Calculated properties

Calculations on a free-standing 2D crystal of ZrHfS2Te2 in #8 (1L) with HSE06+D3(BJ) yield an ionisation energy of 5.3 eV.

With DFT-PBEsol, we obtain for the Al2MoNb3C2(11-20) surface in #156 (film thickness 4.6 Å) a DOS near E_F (about ±0.2 eV) of 0.559 states/eV per atom.

With DFT-r2SCAN, we obtain for the GaIn2As2Sb(100) surface in #119 (film thickness 8.6 Å) a surface formation energy of 0.5 J/m².

With rev-vdW-DF2, we obtain for lead replacing tin in fluorite-type Sn2Pt (sublattice concentration 1/16) (remark: doubtful: it includes the strain energy of another functional's geometry) a substitution energy of 0.4 eV.

With DFT-PBEsol, we obtain for the AlGa4La5(101) surface in #123 (film thickness 10.9 Å) a surface formation energy of 1.2 J/m².

Calculations on Zn2MgSe2Te in #36 with DFT (LDA) yield an average volume per atom of 25 A^3/atom.

With r2SCAN+D3(BJ)-ATM, we obtain for a neutral Al vacancy in Zr3RhCu2Al3 in P31m (27-atom cell, from the pure elements) a defect formation enthalpy ΔH_f of 3.2 eV.

With DFT-HSE06, we obtain for MnCs2F5 in #123 (remark: not the ground state; doubtful) a calculated widest band gap in the vicinity of the Fermi level of 3.214 eV.

Calculations on Rh2CoFe5 in #139 with DFT (LDA) yield an E_MCA (positive: easy axis, negative: easy plane) of 0.029 meV atom⁻¹, a volumetric magnetocrystalline anisotropy K_mc (positive for easy axis, negative for easy plane) of 0.391 MJ/m³, an orbital contribution to the magnetic moment of the most magnetic element of 0.068 μB, a mixing enthalpy with respect to Im-3m Fe5Rh3 and Im-3m Fe5Co3 of 18.95 meV atom⁻¹, a Voigt-Reuss-Hill Poisson ratio ν_VRH of 0.313 and a polycrystalline P-wave velocity of 6.132 km s⁻¹.

Calculations on tantalum replacing molybdenum in MoScMgO4 in #74 (x_Ta = 25%) with DFT-r2SCAN yield a lattice constant a of 5.672 Å, a lattice constant b of 6.387 Å, a lattice parameter c of 8.864 Å, a ⟨d_NN⟩ (dopant site, 6-fold coordination) of 2.067 Å and a volumetric strain based on volume per atom of 0.719 %.

Calculations on Zn2Ti5Hf3 in #38 with PET-MAD-S 1.6 (machine-learned potential) yield a B_0 of 97 GPa.

Calculations on Hg4SeS3 in Pm with rev-vdW-DF2 yield an average electron effective mass of 0.40 mₑ.

With DFT-HSE06, we obtain for Al3InSbAs3 in #1 a calculated E_gap of 1.5 eV.

Calculations on the (010) surface of MgTi5N6 in C2/m (4.5 Å film) with HSE12s yield a WF of 3.4 eV.

With r2SCAN-L, we obtain for the neutral palladium self-interstitial in Tl2PdF5 in #123 (32-site supercell, all Δμ = 0 relative to the elemental phases) (remark: doubtful: it includes the strain energy of another functional's geometry) a defect formation enthalpy ΔH_f of 0.9 eV.

With DFT-r2SCAN, we obtain for GaZnFe4 in #12 a net magnetic moment μ of 1.6 μB/atom.

With DFT-HSE06, we obtain for gallium replacing zinc in Al2Zn2MgCa in #164 (sublattice concentration 1/12) a substitution energy of -0.3 eV.

With rVV10, we obtain for a free-standing 2D crystal of ZrHf4STe9 in #8 (2-layer-thick film) a DOS near E_F (about ±0.2 eV) of 0.212 states/eV per atom.

With DFT-HSE06, we obtain for RbLi2F3 in I4/mmm an average volume per atom of 12 A^3/atom.

With DFT-PBEsol, we obtain for the (110) surface of MgNb2Rh3 in P4/mmm (8.2 Å film) a surface formation energy of 2.2 J/m².

Calculations on ZrSc2S3 in #194 with vdW-DF-C09 yield a DOS near E_F (about ±0.4 eV) of 0.468 states/eV per atom.

Calculations on Pt substituting for Zn in ZnTe in F-43m (1 in 16) with WC (remark: doubtful: the moment doesn't fit the electron count, so bands are partly filled on this k-mesh) yield a calculated widest band gap in the vicinity of the Fermi level of 0.620 eV and a calculated occupied-unoccupied gap of 0.000 eV. As measured, undoped ZnTe (F-43m) has a band gap of 2.26 eV.

With DFT-PBEsol, we obtain for antimony replacing tin in SnZn2Rh4Si in #123 (sublattice concentration 1/4) a DOS near E_F (about ±0.4 eV) of 0.327 states/eV per atom.

Calculations on Be substituting for Si in Hf5Si3 in P63/mcm (1 in 12) with r2SCAN+SOC (remark: doubtful: it includes the strain energy of another functional's geometry) yield a substitution energy of 1.8 eV.